Computed values

ordered InSe0.5S0.5 in P63mc, #186, two-dimensional (2D) nanosheet, 3L
functional: PBE+D3(BJ)
cleavage energy: 0.30 J m-2

NaRhO2 in R-3m, #166
functional: HSE06
computed E_gap: 3.14 eV
observed: band gap 1.8 eV (298 K, UV-vis diffuse reflectance)